formula & symmetry & system & measured & functional & result \\
\hline
Zn$_5$Y & P6/mmm & - & - & r²SCAN, harmonic & root-mean-square displacement of Zn along one axis at 298 K by r2SCAN 0.097 Å \\
Al$_7$O$_{23}$P$_5$ & C2 & - & - & HSE06 & theoretical least direct gap 7.12 eV \\
K$_2$CsP & P$\bar{3}$m1 & - & - & r²SCAN+rVV10 & volume 37.4 Å³/atom \\
GdCsS$_2$ & P6$_3$/mmc & - & - & r²SCAN+rVV10 & net moment 0.00 μB/atom \\
NbCu7 & Fm-3m & - & - & r2SCAN & bulk modulus 152 GPa \\
Sn$_2$InFeO$_6$ & R3 & - & - & r2SCAN & ratio of the second-greatest to the greatest of the three principal plasma energies 0.96; share of sunlight that a flat surface absorbs 72 %; transmittance of daylight through a film 10 nm thick 91 %; plasmonic quality −ε1/ε2 at 633 nm 0.00; reflectance at 633 nm 7 %; mean ε2 of the transitions between bands from 800 to 2500 nm 5.6 \\
Nb$_3$SiO$_6$F$_6$ & Im$\bar{3}$m & (110) facet & - & r2SCAN & surface energy 0.68 J/m2 \\
Ta2O3(SeO3)2 & C2/m & - & - & r²SCAN+D4 & energy of formation -2.05 eV/atom \\
AlAgGeO$_4$ & I$\bar{4}$ & - & - & r²SCAN+rVV10, averaged at 300 K & mean hole mass 3.60 mₑ \\
Zr$_6$CCl$_{12}$ & R$\bar{3}$ & - & - & r2SCAN & density 3.69 g/cm³; energy above competing phases 45 meV/atom; cohesive energy 4.97 eV/atom \\
BiGaO3 & Pmc21 & - & - & r2SCAN & electronic permittivity by r2SCAN 5.15 \\
Bi$_3$PbHg$_4$ & I4/mmm & - & - & r2SCAN & net moment 0.00 μB/atom \\
CdGe$_6$Te$_7$ & R3 & temperature: 600, bands: hse06, carriers: holes, doping: 19 & - & r²SCAN's bands fitted to HSE06's (with spin-orbit coupling) & band gap of the bands used, in HSE06 with spin-orbit coupling 0.43 eV \\
Ti$_8$N$_7$ & Fm$\bar{3}$m & - & - & r2SCAN & density 5.29 g/cm³; energy above competing phases 18 meV/atom; cohesive energy 6.59 eV/atom; states at Fermi level 0.64 per eV per atom \\
BiSbS$_3$ & Pnma & - & - & HSE06, with r²SCAN's spin-orbit correction & theoretical band gap in the photodiode 1.31 eV \\
4H-GaAs & P63mc & - & GaAs (zincblende, F-43m): band gap = 1.42 eV (300 K, spectroscopic ellipsometry) & HSE06 & theoretical band gap 1.45 eV \\
calcite-type FeBO3 & R-3c & - & - & HSE06 & net moment 0.00 μB/atom \\
MoIn$_2$N$_4$ & Fd$\bar{3}$m & - & - & HSE06 & theoretical least direct gap 2.42 eV \\
NaRb$_2$SbSeS$_3$ & Cm & - & - & r²SCAN+rVV10 & shear modulus 9 GPa; Young's modulus 24 GPa \\
V$_3$Hg$_2$Sr$_2$KO$_{12}$ & I4$_1$/acd & - & - & r2SCAN & energy of formation -2.36 eV/atom \\
Pd$_2$MgCa & Fm$\bar{3}$m & - & - & r2SCAN & energy of formation -0.62 eV/atom \\
Zn$_2$BaSb$_2$ & Pnma & (100) facet & - & r²SCAN+rVV10 & surface energy 0.73 J/m2 \\
YTiTaO6 & P21/c & (10-1) surface & - & r2SCAN & surface energy 1.34 J/m2 \\
YHS & P6$_3$/mmc & - & - & r²SCANh & volume 15.1 Å³/atom \\
Ta$_2$Hf$_2$CN$_3$ & R$\bar{3}$m & - & - & r2SCAN & width of the hyperbolic range of photon energy 0.28 eV; chroma C* 12; lightness L* 92; redness a* -1; yellowness b* 12; least plasma energy over polarisations 3.75 eV \\
Ru$_2$ThB$_2$ & Fddd & - & - & r2SCAN & density 10.19 g/cm³; energy above competing phases -51 meV/atom; cohesive energy 6.82 eV/atom; states at Fermi level 0.28 per eV per atom \\
Sc2AlSi2 & Immm & - & - & r2SCAN & density 3.29 g/cm³; energy above competing phases 11 meV/atom; cohesive energy 4.92 eV/atom; states at Fermi level 0.47 per eV per atom \\
Ga$_4$NiRbAs$_2$ & R$\bar{3}$m & - & - & r2SCAN & net moment 0.00 μB/atom \\
CaV2O4 & P21 & - & - & harmonic phonons (r²SCAN+U, with PBEsol+U's Born charges) & lowest optical phonon at Γ (negative if imaginary) by r2SCAN+U 145 cm⁻¹; highest phonon at Γ without the LO shift by r2SCAN+U 599 cm⁻¹; lowest phonon among the waves that double the cell (negative if imaginary) by r2SCAN+U 40 cm⁻¹; most imaginary phonon (negative, or 0 if there is none) by r2SCAN+U 0 cm⁻¹; top of the phonon spectrum by r2SCAN+U 666 cm⁻¹; mean phonon frequency by r2SCAN+U 362 cm⁻¹ \\
half-Heusler IrZrSb & - & - & - & HSEsol & net moment 0.00 μB/atom \\
UBiBaKO$_7$ & Imma & temperature: 300 & - & r2SCAN & lattice thermal conductivity in its best direction at 300 K by the Boltzmann equation in r2SCAN 1.97 W/(m K); mean lattice thermal conductivity with one isotope of each element at 300 K by the Boltzmann equation in r2SCAN 1.64 W/(m K); share of the heat-carrying phonons' scattering that is by four-phonon collisions at 300 K by the Boltzmann equation in r2SCAN 12.9 %; free path beyond which half of the heat is carried at 300 K by the Boltzmann equation in r2SCAN 8.6 nm; lattice thermal conductivity along a at 300 K by the Boltzmann equation in r2SCAN 1.60 W/(m K); lattice thermal conductivity along b at 300 K by the Boltzmann equation in r2SCAN 1.97 W/(m K) \\
NdLuSc2O6 & Pmc21 & temperature: 300 & - & Boltzmann equation in the hybrid HSE06 & mean lattice thermal conductivity in HSE06 at 300 K 2.19 W/(m K); lattice thermal conductivity in its worst direction at 300 K by the Boltzmann equation in HSE06 2.07 W/(m K); ratio of the best direction's lattice thermal conductivity to the worst's at 300 K by the Boltzmann equation in HSE06 1.12; mean width of the phonons, as a share of their frequency, at 300 K by the Boltzmann equation in HSE06 4.20 %; share of the lattice thermal conductivity that is tunnelling between modes at 300 K by the Boltzmann equation in HSE06 24.00 % \\